Simulation summary

With r²SCAN, of the electrons alone, we obtain for cubic ordered ZnTe0.25S0.75 (No. 215) a refractive index (RI) of 2.466 and a Δn of 0.000.
Calculations on rhombohedral SbPSe3 (No. 160) with an independent-particle absorption spectrum (r²SCAN+rVV10, shifted to HSE06's gap) yield a theoretical maximum solar cell efficiency for a film 50 nm thick of 19.3 %, a birefringence (λ = 589 nm) of 1.279, a refractive index at a wavelength of 589 nm of 5.41 and a calculated optical absorption edge minus bandgap of 0.05 eV.
Calculations on orthorhombic LiCdIn (No. 51) with r2SCAN yield a total solar absorptance of a smooth, flat surface of 29 %, a −ε′/ε″ (250 nm) of 2.41, a reflectance at 250 nm of 76 %, a T_vis (daylight, 10 nm thick film) of 14 % and an absolute reflectance anisotropy between polarizations at 250 nm of 5 points.
With r²SCAN+rVV10, we obtain for orthorhombic Na2NiP2 (No. 63) a minimum optical phonon frequency at q = 0 of 70 1/cm and a highest zone-centre phonon wavenumber with the longitudinal-optical (LO) correction of 497 1/cm.
With r2SCAN, we obtain for tetragonal Ti2W3Ni (No. 123) a theoretical density of 12.95 g/cm3, an E_coh of 6.47 eV per atom and a density of states at the Fermi level of 0.616 per eV per atom.
Calculations on cubic NH4NaI2 (No. 216) with r²SCAN, of the electrons alone, at long wavelengths yield a Δn of 0.000 and a refractive index (RI) of 1.833.
Calculations on Ge5Sb2Se8 (Cm) with rev-vdW-DF2 yield a theoretical density of 5.64 g/cm3.
Calculations on trigonal LiLaMo3O8 (No. 156) with LDA yield a formation energy from the elements of -2.62 eV per atom.
With PBEsol, we obtain for hexagonal ReO3 (rhenium(VI) oxide) (No. 182) a maximum-to-minimum directional resistivity ratio of 1.27, a smallest principal value of the phonon-limited resistivity tensor at 300 K of 12.64 μΩ cm and a 300 K nanowire resistivity for a square cross section 8 nm on a side of 38.9 μΩ cm.
Calculations on anti-CdI2-type disilver oxide with r²SCAN+rVV10 (remark: the magnetic order is undecided) yield a total magnetic moment per atom of 0.12 Bohr magnetons per atom.
With r2SCAN, we obtain for tetragonal SrAu3Ge (No. 129) a mean atomic volume of 22.1 Å³/atom. In the lab, it shows a volume of 21.61 Å³/atom (173 K, diffraction).
Calculations on tetragonal CuFeS2 (copper iron disulfide) (No. 115) with r²SCAN+rVV10 yield a mean atomic volume of 17.7 Å³/atom. As measured, it has a volume of 18.03 Å³/atom (diffraction).
Calculations on RbSb3O4I2 (P1) with r2SCAN yield a mean atomic volume of 27.4 Å³/atom.
With r²SCAN+rVV10, we obtain for rhombohedral NdOBr (neodymium oxide bromide) (No. 166) a theoretical density of 5.77 g/cm3 and an energy relative to competing phases of 73 meV atom⁻¹.
With PBEsol, we obtain for hexagonal Sc2Zr3Sb3 (No. 193) a theoretical density of 7.02 g/cm3 and a density of states at the Fermi level of 0.95 per eV per atom.
With r²SCAN+rVV10, we obtain for zincblende magnesium selenide a calculated energy gap of 3.30 eV. In experiments on it, the band gap is 4.05 eV (zinc blende, 300 K).
With r²SCAN, of the electrons alone, at long wavelengths, we obtain for tetragonal BaTiO3 (barium metatitanate) (No. 100) a refractive index (RI) of 2.314 and a Δn of 0.075. Measurements on BaTiO3 (P4mm) find a size of the birefringence of 0.097 (single crystal, at 450 nm). Measurements on BaTiO3 (phase not stated) find a refractive index of 2.4 (single crystal, at 589 nm, described as isotropic).
Calculations on hexagonal ScTiBe2Ge2 (No. 194) with PBEsol yield a logarithmic average phonon frequency ω_log of 25.5 meV and a λ⟨ω²⟩ of 324 meV².
With r²SCAN+rVV10, we obtain for La2SiCl2 (C2/m) a calculated energy gap of 0.00 eV.
Calculations on LaFeN2 (P3121) with r2SCAN yield a formation energy from the elements of -1.01 eV per atom.
Calculations on Mg3In (Fm-3m) with r2SCAN yield a theoretical density of 3.52 g/cm3, an energy relative to competing phases of 53 meV atom⁻¹, an E_coh of 1.94 eV per atom and a density of states at the Fermi level of 0.36 per eV per atom.
With r²SCAN+rVV10, we obtain for cubic ZrRuBi (No. 216) a total magnetic moment per atom of 0.00 Bohr magnetons per atom.
Calculations on trigonal RbSnSiH (No. 156) (temperature: 300, bands: hse06, carriers: electrons, doping: 19) with phonons at Γ and the response to a field (r²SCAN) yield a relative permittivity ε_r (static, AMSET input) of 10.2 and an effective polar optical phonon energy of 21 meV.
Calculations on SnNbCl7 (Cm) with r²SCAN+rVV10 with independent particles and HSE06's gap yield an ε_∞ (IPA) of 4.99, a spread of the absorption onset energy E_onset between polarisations of 0.44 eV, a theoretical maximum solar cell efficiency for a film 500 nm thick of 19.6 % and a linear absorption coefficient at a wavelength of 589 nm of 0.00 per μm.
With HSE06, we obtain for cubic Tl2Te (thallous telluride) (No. 225) a mean atomic volume of 41.0 Å³/atom. In the lab, Tl2Te (C2/c) shows a volume of 32.68 Å³/atom (293 K, diffraction).
With a calculation of effective masses (r²SCAN on HSE06+D3's structure, without spin-orbit coupling), we obtain for trigonal CaMn2P2 (No. 164) an average hole effective mass of 0.48 mₑ, a minimum eigenvalue of the hole effective-mass tensor of 0.36 mₑ, a largest principal effective mass of holes of 1.29 mₑ, a m*_DOS,h of 0.88 mₑ, a VB1–VB2 splitting at the VBM of 0.00 eV and a smallest energy separation to the next band among states near the valence band maximum of 0.00 eV.
With r2SCAN, we obtain for Sc2Ge2O7 (I-42d) a formation energy from the elements of -2.77 eV per atom.
With r2SCAN, we obtain for rhombohedral Y2ZnN2S (No. 166) a mean atomic volume of 18.1 Å³/atom.
Calculations on In2TeSe (R3m) with HSE06 yield a calculated energy gap of 0.93 eV.
Calculations on Ni3P (I-4) with r2SCAN yield a transport spin polarization (negative if minority spins dominate) of 0.0 %, an ω_p,min over all directions of 2.13 eV, a max. eigenvalue of the ω_p tensor of 3.52 eV, a resistivity–mean free path product of 17.0 10⁻¹⁶ Ω m², a ρλ figure of merit along the optimum axis of 10.2 10⁻¹⁶ Ω m² and a ρλ along the worst axis of 25.5 10⁻¹⁶ Ω m².
Calculations on NbRu2Zn (Fm-3m) with r2SCAN yield a calculated energy gap of 0.00 eV.
Calculations on chalcopyrite MgSiAs2 (I-42d) with an optimally tuned hybrid (PBE-based) yield a tuned short-range exact-exchange mixing parameter of 28.6 % and a ⟨r²⟩ − ⟨r⟩² of the Wannier function used for tuning of 3.23 Å².